DFT results

r2SCAN meta-GGA predicts that PdNiGe₂ (Pmn2₁) ((001) in-plane biaxial strain of +2.25%) has a length of lattice vector a of 3.602 Å, a b of 5.677 Å, a c-axis length of 5.903 Å, a calculated density of 8.539 g/cm3, a mean nearest-neighbor separation of 2.422 Å and a shortest Pd nearest-neighbour distance of 2.415 Å.

GGA-PBE predicts that TaNb₂CN₂ (Imm2) ((010) in-plane biaxial strain of -1%) has a length of lattice vector a of 3.098 Å, a b of 4.425 Å, a c-axis length of 9.521 Å, a calculated density of 10.35 g/cm3, a mean nearest-neighbor separation of 2.174 Å and a shortest N nearest-neighbour distance of 2.214 Å.

GGA-PBEsol gives TaMoN₂ (Imm2) (uniaxially strained by +1.2% along [010]) a length of lattice vector a of 2.889 Å, a b of 11.61 Å, a c-axis length of 4.905 Å, a calculated density of 12.31 g/cm3, a mean nearest-neighbor separation of 2.188 Å and a shortest Ta nearest-neighbour distance of 2.184 Å.

GGA-PBEsol gives WMoO6 (P4cc) (+0.75% uniaxial strain along [001]) a length of lattice vector a of 5.206 Å, a c-axis length of 7.992 Å, a calculated density of 5.761 g/cm3, a mean nearest-neighbor separation of 1.816 Å, a shortest W nearest-neighbour distance of 1.764 Å and a largest W–ligand distance in the first coordination shell of 1.901 Å.

As measured, PbTiO3 (Pm-3m) has a = 3.96 Å (cubic perovskite). As measured, PbTiO3 (tetragonal perovskite, P4mm) has a density of 7.97 g/cm³. GGA-PBE predicts that cubic perovskite lead titanium oxide (Pm-3m starting model) has a length of lattice vector a of 3.967 Å, a calculated density of 8.060 g/cm3, a mean nearest-neighbor separation of 2.148 Å and a closest interatomic contact involving lead of 2.805 Å.

GGA-PBE predicts that YReRu₂Si₂ (Cmmm) (uniaxially strained by +2% along [100]) has a length of lattice vector a of 5.691 Å, a b of 9.303 Å, a c-axis length of 3.760 Å, a calculated density of 8.901 g/cm3, a mean nearest-neighbor separation of 2.563 Å and a shortest Re nearest-neighbour distance of 2.473 Å.

In the lab, unstrained Mo2N (tetragonal, I41/amd) shows a = 4.21, c = 8.06 Å. In the lab, unstrained Mo2N (β, tetragonal, I41/amd) shows a density of 9.3 g/cm³. GGA-PBEsol predicts that Mo2N (I41/amd) (-1% biaxial strain in the (001) plane) has a length of lattice vector a of 4.174 Å, a c-axis length of 8.040 Å, a calculated density of 9.765 g/cm3, a mean nearest-neighbor separation of 2.085 Å, a shortest N nearest-neighbour distance of 2.085 Å and a largest N–ligand distance in the first coordination shell of 2.088 Å.

r2SCAN meta-GGA predicts that CoCuAl₅ (Cm) (uniaxially strained by +1.2% along [010]) has a length of lattice vector a of 11.91 Å, a b of 2.728 Å, a c-axis length of 6.321 Å, a calculated density of 4.296 g/cm3, a mean nearest-neighbor separation of 2.511 Å and a shortest Al nearest-neighbour distance of 2.467 Å.

GGA-PBEsol gives ordered Ta₀.₂₅Nb₀.₇₅S₂ (P2/m) a length of lattice vector a of 6.211 Å, a b of 3.293 Å, a c-axis length of 11.09 Å, a calculated density of 5.243 g/cm3, a mean nearest-neighbor separation of 2.419 Å and a β (conventional cell) of 90.05 °.

GGA-PBEsol gives ordered CuIn₀.₅Ga₀.₅Se₂ (I-4) (uniaxially strained by +1.5% along [001]) a length of lattice vector a of 5.641 Å, a c-axis length of 11.55 Å, a calculated density of 5.671 g/cm3, a mean nearest-neighbor separation of 2.429 Å, a shortest In nearest-neighbour distance of 2.607 Å and a largest In–ligand distance in the first coordination shell of 2.607 Å.

r2SCAN meta-GGA predicts that WS3 (Pm-3m) (+2.4% biaxial strain in the (111) plane) has a length of lattice vector a of 4.698 Å, a calculated density of 4.492 g/cm3, a mean nearest-neighbor separation of 2.349 Å, a shortest W nearest-neighbour distance of 2.349 Å, a largest W–ligand distance in the first coordination shell of 2.349 Å and an out-of-plane strain ε⊥ for the (111) orientation of -2.841 %.

GGA-PBE predicts that ordered HgGa₀.₅Al₀.₅O₂ (P2/m) (pressure: 7.5 GPa) has a length of lattice vector a of 5.103 Å, a b of 2.938 Å, a c-axis length of 6.842 Å, a calculated density of 9.361 g/cm3, a mean nearest-neighbor separation of 2.032 Å and a mean distance d_avg of the 2 nearest atoms from the Hg site of 2.348 Å.

GGA-PBE predicts that Mn₃FeGe₄ (R3) (pressure: 6 GPa) has a length of lattice vector a of 6.630 Å, a c-axis length of 8.090 Å, a calculated density of 8.268 g/cm3, a mean nearest-neighbor separation of 2.386 Å, a shortest Mn nearest-neighbour distance of 2.396 Å and a largest Mn–ligand distance in the first coordination shell of 2.887 Å.

r2SCAN meta-GGA predicts that ordered PdNiSi₀.₅Ge₁.₅ (Pm) (uniaxially strained by +1.5% along [100]) has a length of lattice vector a of 5.567 Å, a b of 3.459 Å, a c-axis length of 6.017 Å, a calculated density of 8.259 g/cm3, a mean nearest-neighbor separation of 2.383 Å and a shortest Si nearest-neighbour distance of 2.362 Å.

GGA-PBE predicts that ordered Mg₀.₅Hg₀.₂₅Zn₀.₂₅Te (R3m) has a length of lattice vector a of 4.568 Å, a c-axis length of 44.88 Å, a calculated density of 5.068 g/cm3 and a mean nearest-neighbor separation of 2.777 Å.

Measurements on unstrained TaSi2 (P6222) find a density of 9.08 g/cm³. Measurements on unstrained TaSi2 (P6422) find a = 4.781, c = 6.567 Å (single crystal, single-crystal X-ray diffraction). GGA-PBEsol gives hexagonal tantalum disilicide ((11-20) in-plane biaxial strain of -2.25%) a length of lattice vector a of 4.698 Å, a c-axis length of 6.407 Å, a calculated density of 9.491 g/cm3, a mean nearest-neighbor separation of 2.518 Å, a shortest Si nearest-neighbour distance of 2.500 Å and a largest Si–ligand distance in the first coordination shell of 3.318 Å.